compound, symmetry, case, functional, remark, result, observed
ordered Sc₀.₅In₀.₅N, "R3̄m, rhombohedral", -, GGA-PBE, -, hole mass (harmonic mean over directions) 0.422 m_e; shear modulus (Hill average) 110.9 GPa; Young's modulus (Hill average) 275.7 GPa; elastic constant C11 354.1 GPa; elastic constant C12 102.4 GPa, -
Co3Si2, P-6m2, on the lattice of Ru3Si2, WC, -, net magnetic moment 0.6 μB/atom, -
CaTi₂PAs, "P3m1, trigonal", under an applied pressure of 4 GPa, PET-OMat-S (machine-learned potential), -, volume 20 Å³/atom, -
Al₂Cu, "I4/mmm, tetragonal", +1% axial strain in the [100] direction, GGA-PBEsol, -, volume 14 Å³/atom, unstrained Al2Cu (I4/mcm): volume 14.96 Å³/atom (diffraction)
HfZr₄V₂N₇, "Cm, monoclinic", -2% equibiaxial strain in (001), GGA-PBEsol, -, volume 11 Å³/atom, -
PbSrTi2O6, Amm2, -, GGA-PBEsol, -, mean electron effective mass 0.70 m_e, -
C15b ZrNi₅, -, -2.4% equibiaxial strain in (111), WC, -, net magnetic moment 0.0 μB/atom, -
MgFBr, "P6₃/mmc, hexagonal", +1.2% axial strain in the [11̄00] direction, CHGNet 0.3.0 (machine-learned potential), -, "energy relative to the unstrained cell 0.076 meV/atom; uniaxial stress, positive in tension 0.102 GPa", -
ordered Hf₀.₅Zr₀.₅S₂, "I4̄m2, tetragonal", under an applied pressure of 5 GPa, GGA-PBEsol, -, lattice constant a 4.965 Å; lattice constant c 10.11 Å; density 5.305 g/cm³; mean distance to the nearest neighbour 2.481 Å; mean distance from the Zr site to its 6 nearest neighbours 2.490 Å, -
NiPtSe2, P-3m1, -, MACE-MPA-0 (machine-learned potential), without LO-TO splitting, highest zone-center phonon frequency 193 cm-1, -
ordered Sn₀.₂Ge₀.₈Se₀.₂Te₀.₈, "R3m, rhombohedral", +0.75% axial strain in the [0001] direction, GGA-PBEsol, -, volume 26 Å³/atom, -
HfMo2TiO8, P2/m, +0.5% uniaxial strain along [001], HSE06 hybrid DFT, -, net magnetic moment 0.3 μB/atom, -
ordered Sn₀.₅Ge₀.₅, "P6₃mc, hexagonal", under an applied pressure of 4.5 GPa, MACE-MPA-0 (machine-learned potential), -, volume 27 Å³/atom, -
Cu₅Zn₂O₇, "C2/m, monoclinic", -, GGA-PBEsol, -, density 7.156 g/cm³; mean distance to the nearest neighbour 2.074 Å; lattice constant a 9.407 Å; lattice constant b 4.196 Å; lattice constant c 6.667 Å; β of the conventional cell 98.63 °, -
K4CuAgP2, C2/m, -, r2SCAN meta-GGA, -, calculated smallest direct gap 1.467 eV, -
InSe, -, "sheet, -0.75% biaxial strain in its plane", PBE+D3(BJ)+SOC, -, ionization energy 5.9 eV, -
half-Heusler MgAuSn, -, -, GGA-PBEsol, -, formation energy -0.4 eV/atom, -
LuPrSn₆, "P4/mmm, tetragonal", "+1.6% equibiaxial strain in (001), other strain components zero", SevenNet-0 (machine-learned potential), -, "energy relative to the unstrained cell 4.580 meV/atom; mean in-plane stress, positive in tension 1.637 GPa", -
Mn3SnO, P-4m2, -, PBE+U, -, density of states within about 0.4 eV of the Fermi level 0.212 states/eV per atom; largest spin moment on one atom 4.304 μB, -
defect chalcopyrite HgAl₂Se₄, "I4̄, tetragonal", +3% equibiaxial strain in (110), GGA-PBEsol, without LO-TO splitting, highest zone-center phonon frequency 361 cm-1, -
Hf₂TiTaO₈, "P2, monoclinic", -, GGA-PBEsol, -, largest spin moment on one atom 0.600 μB, -
RuCoNi3Al5, Amm2, -1.5% uniaxial strain along [010], GGA-PBE, -, volume 12 Å³/atom, -
ordered WSe₀.₅Te₁.₅, "P3m1, trigonal", "under uniaxial strain of +2.4% in the [112̄0] direction, other dimensions fixed", r2SCAN meta-GGA, -, calculated smallest direct gap 0.791 eV, -
Cu₂CdSn, "P6̄m2, hexagonal", +2.4% equibiaxial strain in (112̄0), GGA-PBE, -, calculated band gap 0.0 eV, -
SnSi₂O₆, "C2, monoclinic", -1.5% axial strain in the [100] direction, HSE06 hybrid DFT, -, calculated band gap 5.2 eV, -
NiWO₄, "Cmmm, orthorhombic", non-spin-polarized, optB88-vdW, doubtful, density of states within about 0.4 eV of the Fermi level 0.586 states/eV per atom, -
Cd₅HgTe₆, "C2/m, monoclinic", -, PW91, -, calculated band gap 0.0 eV, -
Nb₄BCS₂, "P3̄m1, trigonal", -, r2SCAN meta-GGA, -, calculated band gap 0.0 eV, -
TiTaRu₂, "Fm3̄m, cubic", under an applied pressure of 12 GPa, DFT-LDA, doubtful, density of states within about 0.2 eV of the Fermi level 0.742 states/eV per atom, -
ferroelectric LiNbO₃, -, -, GGA-PBE, doubtful: it includes the strain energy of another functional's geometry, formation energy -2.6 eV/atom, "formation enthalpy -1338 kJ/mol, or -2.774 eV/atom"
GaSe, -, nanosheet, GGA-PBEsol, -, ionization energy 5.8 eV, -
TaGe₂Sb, "R3m, rhombohedral", +1% equibiaxial strain in (0001), r2SCAN meta-GGA, -, strain normal to the (0001) plane -0.594 %, -